1. BHN(CH3)2(ads) → N(CH3)2(ads) + BH(ads) on W(110): RPBE//rev-vdW-DF2 activation barrier relative to the adsorbed reactant 1.26 eV
2. a single Cu adatom at an A step (with a square microfacet), with Sb in every second site of its edge, of Cu(111): transition-state theory on r²SCAN+rVV10 (remark: this method missed its lab check on barriers; the adatom is metastable, as it's lower once it enters or rearranges the surface; the added element's arrangement is assumed; the prefactor is assumed, and may be tenfold off) kex,down per path (T = 25 °C) 92000 s⁻¹, kex,down per path (T = 100 °C) 2.7e+06 s⁻¹, kex,down per path (T = 250 °C) 1.3e+08 s⁻¹, kex,down per path (T = 400 °C) 1.1e+09 s⁻¹
3. monoclinic ZrO2 [P2_1/c], K interstitial: DD-RSH-CAM (remark: a lower state may be missing; the carriers may be the host's own; this method missed its lab check on levels) luminescence band width at room temperature for capture of a hole by the defect with charge 0 0.59 eV
4. a free-standing (001) film of 6 cation layers cut from polar orthorhombic (Pca21) HfO2, polar axis c, with 2 × (F⁻ added on the positive face and O replaced by F on the negative face) per 26 Å² cell, faces named by its polarization as cut: one-shot HSE06 on r²SCAN+rVV10 orbitals and geometries (remark: not checked against measurements; the film left that phase as it relaxed, and what it became depends on the search; rough, as the bare film leaves this phase) formation energy per surface charge pair from the bare film and HF, with H2O as byproduct (negative values are favorable) -2.682 eV
5. a-InZnO (In:Zn = 1:3), O atom (bonded to 1 In and 2 Zn; 3.81 Å from the defect) at interstitial H (charge -1; as a hydroxyl; nearest metals Zn at 2.3 Å, Zn at 2.5 Å, Zn at 2.6 Å, In at 2.7 Å and Zn at 3.0 Å): HSE06 on r²SCAN geometries (remark: such values missed their lab check; a learned potential made the glass; it may ionize in a larger cell; metals trap two of the electrons, and in HSE06 such forms are almost never as stable as charge +1) electric quadrupole coupling constant C_Q of the O-17 nucleus 3.92 MHz
6. epsilon-HfH2 [I4/mmm]: DFT (PBEsol) a-axis length 3.465 angstrom, lattice constant c 4.235 angstrom; vs experiment: a = 3.478, c = 4.361 Å (diffraction)
7. the gas-phase reaction WOF4(py) → WOF4 + pyridine, py: pyridine: a collision-limit estimate on ωB97M(2)//PBE0-D3(BJ) (remark: not checked against measurements) log10(k∞,max/s⁻¹) at 200 °C 5.3, log10(k∞,max/s⁻¹) at 300 °C 7.6, log10(k∞,max/s⁻¹) at 400 °C 9.2
8. the gas-phase dissociative ionization e⁻ + Ti(OEt)2 → Ti(OEt) + OEt⁺ (rearranged) + 2 e⁻: PBE0-D3(BJ)//ωB97X-D3(BJ) (remark: not checked against measurements; a ground state's spin is unsure) Eth (thermochemical, 0 K) 11.14 eV
9. decomposition of surface-bound CF2O to surface-bound CFO and fluorine adatom on Rh(111): RPBE//rev-vdW-DF2 (remark: no saddle was found on the path) E_max(proposed path) − E(gas-phase reactant) 0.38 eV
10. the reaction SiCl3CH2CHCH2* → SiCl2CH2CHCH2* + Cl* on Co/Si-terminated CoSi(100): RPBE//rev-vdW-DF2 (remark: not checked against measurements; an adsorbed state has a lower form, perhaps behind a barrier) reaction energy for separately adsorbed reactants and products -1.03 eV
11. an isolated pair of neutral Ar and Co atoms, lowest electronic state found, relative to the separate atoms: scalar-relativistic MP2 (remark: not checked against measurements) E_int at R = 0.6 Å 522.6 eV, E_int at R = 0.7 Å 284.4 eV, E_int at R = 0.8 Å 162.4 eV, E_int at R = 0.9 Å 98.51 eV, E_int at R = 1 Å 62.73 eV, E_int at R = 1.1 Å 40.58 eV
12. electron-attachment-induced cleavage of vapor-phase GaClI2 into neutral GaClI and the atomic iodine anion: PBE0-D3(BJ)//ωB97X-D3(BJ) (remark: not checked against measurements) Eth (thermochemical, 0 K) -0.14 eV
13. Mo atom inserted into amorphous Nb2O5, +6 charge state, average over supercells: DD-PBE0 on r²SCAN geometries (remark: not checked against measurements; a learned potential made the glass; a saddle is unconfirmed; a lower path may be missing) Em for migration 10 Å away from the lowest-energy site 4.54 eV
14. amorphous InGaZnO4, O atom (bonded to 2 In, 1 Ga and 1 Zn; 3.23 Å from the defect) at an O vacancy holding two H (charge 0; as two H on metals; the missing O was bonded to 1 Ga and 2 Zn; nearest metals Zn at 1.5 Å, Zn at 2.7 Å, Zn at 2.8 Å, Zn at 3.5 Å and Ga at 3.5 Å): HSE06 on r²SCAN geometries (remark: such values missed their lab check; a learned potential made the glass; the structure isn't a minimum in HSE06; includes a lasting rearrangement of the glass) electric quadrupole coupling constant C_Q of the O-17 nucleus -1.67 MHz
15. interstitial O in non-crystalline In-Ga oxide of metal ratio In:Ga = 3:1, at a site where it rests at charge 0 as a peroxide ion, with O bonded to Ga at 2.03 Å, Ga at 2.03 Å, In at 2.22 Å, and O bonded to In at 2.25 Å, In at 2.29 Å: HSE06 (relaxed in HSE06) (remark: a learned potential made the glass; not checked against measurements, and a related check on crystals missed; the RPA puts such levels lower in energy; one site in one model) (2−/0) charge transition level below the CBM 0.83 eV
16. decomposition of surface-bound CHCHO to surface-bound C2H2 and oxygen adatom on Ir(111): harmonic transition-state theory on optB88-vdW//rev-vdW-DF2 (remark: the same calculation in rev-vdW-DF2 missed its lab check on barriers) log10 kf(200 °C) in s⁻¹ -1.4, log10 kf(300 °C) in s⁻¹ 1.1, log10 kf(400 °C) in s⁻¹ 2.9, log₁₀(k_−1/s⁻¹), reverse step, per site with θ = 1 for each reacting adsorbate, T = 300 °C 0.8
17. 4-layer WS2 with AbA BcB AbA BcB stacking, stacking listed bottom to top, anions in uppercase, under an out-of-plane electric field D/ε0, positive pointing up, fixed atomic positions, step = top minus bottom vacuum potential, excluding the drop of the applied field itself: rev-vdW-DF2 (remark: not checked against measurements) potential step under an external out-of-plane electric field of 2 V/nm 4098.8 mV
18. CHCHCHCCCO(ads) → CHCHCHCC(ads) + CO(ads) on Ru(10-11): harmonic transition-state theory on optB88-vdW//rev-vdW-DF2 (remark: the same calculation in rev-vdW-DF2 missed its lab check on barriers) log10 kf(200 °C) in s⁻¹ 10.2, log10 kf(300 °C) in s⁻¹ 10.8, log10 kf(400 °C) in s⁻¹ 11.1, log₁₀(k_−1/s⁻¹), reverse step, per site with θ = 1 for each reacting adsorbate, T = 300 °C 1.8
19. amorphous phase of In-Ga-Zn-O with 1:1:2 cation stoichiometry, O atom (bonded to 2 In and 2 Zn; 2.50 Å from the defect) at interstitial H (charge -1; as H on metal; nearest metals Zn at 1.8 Å, In at 1.9 Å, Zn at 2.9 Å, Ga at 3.0 Å and Zn at 3.2 Å): LAK on r²SCAN geometries (remark: such values missed their lab check; a learned potential made the glass; usually not the lowest form at this charge) electric quadrupole coupling constant C_Q of the O-17 nucleus 2.77 MHz
20. SiH3N(CH3)2 adsorbed on Ru/Si-terminated CsCl-type RuSi(110): rev-vdW-DF2 (remark: this method missed its lab check) binding energy to the surface (negative if bound) -2.11 eV, formation energy referenced to gas-phase CH4, NH3, SiH4 and H2 -0.49 eV
21. the gas-phase dissociation GaH2(NMe3) → GaH(NMe3) + H: r²SCAN-D4//ωB97X-D3(BJ) (remark: not checked against measurements) D_0 2.16 eV
22. single W atom on freestanding monolayer 1H-MoS2 with one Mo and its six coordinating S atoms removed: HSE06+rVV10 on r²SCAN+rVV10 geometries (remark: not checked against measurements; the empty opening is metastable; assumes that the spin changes freely; leaving the opening costs more; a lower state that displaces an atom of the sheet isn't counted) barrier to cross the sheet from its most stable binding site 0.77 eV
23. hydroxylated α-cristobalite SiO2(101) (single silanols, 4.9 OH/nm²), band of the bend of OH bonded to Si (the lower in wavenumber of 2 such; one mode per cell) at the reacting site before the step Mo(CO)6 → Mo(CO)5* + CO, simulation cell of 1.6 nm²: DFT (PBEsol) (remark: such values missed their lab check in r2SCAN+rVV10) vibrational frequency in the harmonic approximation 921 cm^-1
24. O vacancy near the interface of Hf0.5Zr0.5O2/SiO2 on Si(001), 3.7 Å into the amorphous Hf0.5Zr0.5O2 from interface 3, the second interface of SiO2 with Hf0.5Zr0.5O2, at a site bonded to 2 Hf + 1 Zr: TASK (remark: one site in one model; a lower structure may be missing; the same calculation in HSE06 missed its lab check) Fermi energy relative to the Si VBM at which charge states +2 and 0 are equally stable 0.55 eV